Task: estimate the DFT-r2SCAN result for CaSb in P6_3/mmc.
Answer: ΔH_f -1.08 eV per atom

Task: estimate the rigid-ion Morse (force field) result for ordered Sn0.5Ge0.5O2 in Pmmm (+4.5% axial strain in the [100] direction).
Answer: lowest zone-center optical phonon frequency (negative if imaginary) -63.34 cm^-1

Q: What does DFT-r2SCAN give for GdSbO4 in P2/c (remark: without LO-TO splitting)?
A: The maximum zone-center phonon frequency (no LO-TO splitting) is 736 cm^-1.

Q: What does DFT (LDA) give for InGa3BSb5 in R3m?
A: The density of states within about 0.2 eV of the Fermi energy is 0.071 states/eV per atom.

Task: estimate the DFT-PBEsol result for scheelite-type BaWO4 in I41/a (+3% biaxial strain in the (001) plane).
Answer: static ε_r 10.0
Experimentally, unstrained BaWO4 (scheelite, I41/a) has a static permittivity of 8.1 (ceramic, microwave frequency).

Task: estimate the PET-MAD-S 1.6 (machine-learned potential) result for LiZrNO in P-6m2.
Answer: elastic stiffness constant C44 95.57 GPa and VRH Poisson's ratio 0.314

Task: estimate the CHGNet 0.3.0 (machine-learned potential) result for LaYRu2Co2B4 in C222 (-0.75% axial strain in the [100] direction).
Answer: average volume per atom 13.6 Å^3/atom

Q: What does DFT-r2SCAN give for Mg2GeO4 in Fd-3m (+1.5% axial strain in the [001] direction)?
A: The energy difference ΔE with respect to the unstrained lattice is 1.578 meV atom⁻¹ and the uniaxial stress (+ tensile, − compressive) is 3.366 GPa.

Q: What does r2SCAN+D3(BJ)-ATM give for ordered GaAs0.8Sb0.2 in I-4m2?
A: The harmonic average of the effective mass of holes over crystal directions is 0.106 m₀.

Q: What does SevenNet-0 (machine-learned potential) give for PbNbP2O8 in C2/m?
A: The isotropic shear modulus μ (Hill approximation) is 25.04 GPa, the Hill-averaged Young's modulus is 62.47 GPa, the VRH Poisson's ratio is 0.247, the aggregate compressional wave velocity V_P is 3.996 km s⁻¹, the S-wave velocity of the polycrystalline material is 2.315 km s⁻¹ and the θ_D^el is 313.6 K.

Q: What does DFT-HSE06 give for Sc2InGaN4 in Cmmm (remark: doubtful: it includes the strain energy of another functional's geometry)?
A: The ΔH_f is -0.97 eV per atom.

Task: estimate the DFT-HSE06 result for RbAu in Fm-3m (on the lattice of CsAu).
Answer: average nearest-neighbor distance 3.721 angstrom and mean Rb-site bond distance (CN = 6) 3.721 angstrom

Task: estimate the DFT-r2SCAN result for FeB2 in Pnma (under 20 GPa).
Answer: calculated E_g (direct) 0.814 eV

Task: estimate the MS-PBEl result for ScIn2GaN4 in Pmm2.
Answer: average volume per atom 11.8 Å^3/atom

Task: estimate the DFT-r2SCAN result for FeV in Pm-3m (-2% (001) biaxial strain) (remark: doubtful).
Answer: net magnetic moment μ 0.40 μB per atom
As measured, unstrained FeV (CuZn type, Pm-3m) has a saturation moment per atom of 0.49 μB (0 K, ordered state).

Q: What does BEEF-vdW give for CaCd2Sb2 in P-3m1 (under 8 GPa)?
A: The calculated E_g (direct) is 0.620 eV.

Q: What does HSE06+D3(BJ) give for As2Se3 in C2/m (+3% axial strain in the [100] direction)?
A: The lowest zone-center optical phonon frequency (negative if imaginary) is 52.67 cm^-1.

Task: estimate the DFT-PBEsol result for La2Y2Ge2O in I4/mmm.
Answer: isotropic shear modulus μ (Hill approximation) 41.81 GPa, Hill-averaged Young's modulus 107.0 GPa, elastic stiffness constant C11 162.7 GPa, elastic stiffness constant C12 53.10 GPa, elastic stiffness constant C13 40.07 GPa and elastic stiffness constant C33 138.8 GPa

Task: estimate the DFT-PBEsol result for Hg4SSeTe2 in I-42m (+2.4% uniaxial strain along [110]).
Answer: average volume per atom 30.8 Å^3/atom

Task: estimate the HISS result for TiMnRhPb in F-43m.
Answer: average volume per atom 15.2 Å^3/atom

Task: estimate the PET-OMat-S (machine-learned potential) result for Cd4Al2AsPN8 in Pm.
Answer: K_0 144 GPa

Q: What does DFT-PBEsol give for Cu2CdSiSeTe3 in Cm (-2% axial strain in the [100] direction) (remark: without LO-TO splitting)?
A: The maximum zone-center phonon frequency (no LO-TO splitting) is 368 cm^-1.

Q: What does DFT-PBEsol give for Cd2SnSiP4 in I-4 (+2.4% (110) biaxial strain)?
A: The energy difference ΔE with respect to the unstrained lattice is 10.91 meV atom⁻¹ and the mean in-plane normal stress in the tension-positive convention is 3.123 GPa.

Task: estimate the r2SCAN-L result for Pt3Mg in Cmmm.
Answer: average volume per atom 15.6 Å^3/atom
Experiment gives Pt3Mg (P4/mmm) a volume of 14.00 Å³/atom (diffraction).